Simulation summary

| formula | space group | system | lab value | functional | remark | theoretical bandgap [eV] |
|---|---|---|---|---|---|---|
| lead zirconium titanium oxide Pb2ZrTiO6 | I4mm, no. 107 | - | - | hybrid DFT (HSE06) | - | 3.6 |
| TlGaPAs | R3m | - | - | r²SCAN+D3(BJ) | - | 0.0 |
| Ge7Si5 | Cm, no. 8 | - | - | GFN1-xTB (tight binding) | - | 0.3 |
| Ba-122 (Fe2BaAs2) | - | -0.5% (001) biaxial strain | unstrained Fe2BaAs2 (phase not stated): band gap 0 eV (a metal, no gap) | revPBE | doubtful | 0.0 |
| BPO4 | P2_1, no. 4 | at p = 15 GPa | - | r²SCAN+D3(BJ) | - | 8.0 |
| scandium zinc indium oxide ScZnInO4 | R3m, no. 160 | +1% (0001) biaxial strain | - | r²SCANh | - | 3.2 |
| Ta3SbSe16I2 | F222, no. 22 | lattice fixed to that of Ta3NbSe16I2 | - | DFT (PBEsol) | - | 0.0 |
| YGaBN3 | P3m1, no. 156 | - | - | DFT (r2SCAN) | - | 2.0 |
| Te-I | - | at p = 3 GPa | Te (P3121) at ambient pressure: band gap 0.33 eV | DFT (LDA) | - | 0.0 |
| PbCsBr2I | P4/mmm, no. 123 | -0.8% (100) biaxial strain | - | DFT (LDA) | - | 1.2 |
| AgO4I | I-42m, no. 121 | - | AgO4I (I41/a): optical gap 1.69 eV (powder, direct, UV-vis diffuse reflectance) | hybrid DFT (HSE06) | - | 1.7 |
| SnSiC2 | R3m | - | - | HSE06@PBE | - | 1.7 |
| Ga3InTeSe3 | P3m1, no. 156 | +0.75% (0001) biaxial strain | - | PBE0 | - | 1.6 |
| Ca2Ge | Fm-3m | - | - | revTPSS | - | 0.5 |
| W2Ta2S5Se3 | Cm, no. 8 | - | - | DFT (r2SCAN) | - | 0.0 |
| anatase TiO2 | I4_1/amd, no. 141 | +0.8% (100) biaxial strain | unstrained TiO2 (anatase, I41/amd): band gap 3.23 eV | LDA+U | - | 2.4 |